{"compound": "SrNiH3", "space_group": "Pm-3m", "method": "DFT (r2SCAN)", "volume [Å³/atom]": 9.8}
{"compound": "CaAuAs", "space_group": "I41md", "method": "DFT (r2SCAN)", "formation energy [eV/atom]": -0.91}
{"compound": "Ag2V2F15", "space_group": "P2/m", "method": "r²SCAN+U", "formation energy [eV/atom]": -2.15}
{"compound": "lithium fluoride", "space_group": "Immm", "method": "r²SCAN+rVV10", "bulk modulus [GPa]": 31, "expt.": "LiF (Fm-3m): bulk modulus = 66.7 GPa (length change)"}
{"compound": "(BrCl)(ICl)", "space_group": "Cm", "method": "r²SCAN+D4", "magnetic moment [μB/atom]": 0.00}
{"compound": "GdBO3", "space_group": "P21/c", "method": "DFT (r2SCAN)", "shear modulus [GPa]": 50, "Young's modulus [GPa]": 130}
{"compound": "TcO(SeO4)·H2O", "space_group": "C2", "method": "DFT (r2SCAN)", "density [g/cm³]": 3.71, "energy above competing phases [meV/atom]": 106, "cohesive energy [eV/atom]": 4.06}
{"compound": "copper monochloride", "space_group": "I41/amd", "method": "hybrid DFT (HSE06)", "computed least direct gap [eV]": 3.00, "expt.": "CuCl (F-43m): band gap = 3.4 eV (direct)"}
{"compound": "Ac2CoMnO6", "space_group": "C2/m", "method": "r²SCAN+U", "lead of parallel spins over the best other order [meV per magnetic atom]": 36}
{"compound": "Ca2Ir2PdSi", "space_group": "C2/m", "method": "DFT (r2SCAN)", "formation energy [eV/atom]": -0.74}
{"compound": "BaSrZr2O6", "space_group": "P4/mmm", "method": "DFT (r2SCAN)", "formation energy [eV/atom]": -3.57}
{"compound": "LiFe2F6", "space_group": "I212121", "method": "r²SCAN+U", "volume [Å³/atom]": 15.3, "expt.": "LiFe2F6 (P42nm): volume = 11.34 Å³/atom (diffraction)"}
{"compound": "PdBrCl", "space_group": "P21/c", "system": "start: HSE06", "method": "G₀W₀@HSE06 with spin-orbit coupling", "computed band gap [eV]": 2.64}
{"compound": "Hf2Rh2BiAs", "space_group": "P-4m2", "method": "DFT (r2SCAN)", "density [g/cm³]": 11.70, "cohesive energy [eV/atom]": 5.66}
{"compound": "NiMn2F6", "space_group": "R3", "method": "r²SCAN+U", "density [g/cm³]": 3.93}
{"compound": "KFe4O7", "space_group": "P312", "system": "element: K", "method": "derived from the filling of voids (a learned potential's choice of filling)", "capacity on filling it with K [mAh/g]": 65}
{"compound": "Ba4Cu2InVO10", "space_group": "Fmm2", "method": "DFT (r2SCAN)", "shear modulus [GPa]": 46, "Young's modulus [GPa]": 120}
{"compound": "Rb2LiYF6", "space_group": "Fm-3m", "system": "ion: Li, by: vacancy", "method": "the learned potential PET-MAD (on structures that it relaxed and DFT didn't)", "migration barrier for Li by vacancies, by a learned potential [eV]": 2.25, "migration barrier for Li by vacancies in all three directions, by a learned potential [eV]": 2.25}
{"compound": "Mn2Pt2Al", "space_group": "I4/mmm", "method": "DFT (r2SCAN)", "formation energy [eV/atom]": -0.74}
{"compound": "disodium carbonate", "space_group": "P-1", "method": "DFT (PBE)", "density [g/cm³]": 2.42, "energy above competing phases [meV/atom]": -227, "cohesive energy [eV/atom]": 4.97, "expt.": "Na2CO3 (C2/m): density = 2510 kg/m³ (323 to 373 K), cohesive energy = 2809.5 kJ/mol (enthalpy of atomisation at 298.15 K)"}
{"compound": "delafossite copper tantalum nitride", "space_group": "R-3m", "method": "r²SCAN+rVV10", "magnetic moment [μB/atom]": 0.00}
{"compound": "CaLaMgH7", "space_group": "I4mm", "method": "DFT (r2SCAN)", "magnetic moment [μB/atom]": 0.00}
{"compound": "LiTa2WAu2", "space_group": "C2/m", "method": "DFT (r2SCAN)", "bulk modulus [GPa]": 152}
{"compound": "K2MgMnF6", "space_group": "P4/mmm", "method": "r²SCAN+U", "formation energy [eV/atom]": -3.30}
{"compound": "Cu4TiTe4", "space_group": "Amm2", "method": "DFT (r2SCAN)", "computed band gap [eV]": 0.00}
{"compound": "RbMnSe2", "space_group": "I-4m2", "method": "r²SCAN+rVV10", "density [g/cm³]": 4.47, "energy above competing phases [meV/atom]": 130, "cohesive energy [eV/atom]": 3.40, "states at Fermi level [per eV per atom]": 0.42}
{"compound": "Ti4F9", "space_group": "Pm-3m", "method": "r²SCAN+U", "remark": "the magnetic order is undecided", "magnetic moment [μB/atom]": 0.54}
{"compound": "NiTi4BN4", "space_group": "P4/nmm", "method": "DFT (r2SCAN)", "volume [Å³/atom]": 9.4}
{"compound": "double perovskite Sr2CoUO6", "method": "r²SCAN+U", "volume [Å³/atom]": 13.8}
{"compound": "Lu12Ni5Pd2", "space_group": "Imm2", "method": "DFT (r2SCAN)", "density [g/cm³]": 10.52, "energy above competing phases [meV/atom]": 55, "cohesive energy [eV/atom]": 4.79, "states at Fermi level [per eV per atom]": 0.88}
{"compound": "Gd2Re3Ru", "space_group": "P63/mmc", "method": "DFT (r2SCAN)", "density [g/cm³]": 14.53, "energy above competing phases [meV/atom]": -12, "cohesive energy [eV/atom]": 6.33, "states at Fermi level [per eV per atom]": 0.87}
{"compound": "Rb2KFeF5", "space_group": "Pccn", "method": "r²SCAN+U", "remark": "the magnetic order is undecided", "largest atomic moment [μB]": 3.34, "magnetisation [T]": 0.27, "lead of parallel spins over the best other order [meV per magnetic atom]": 0.0}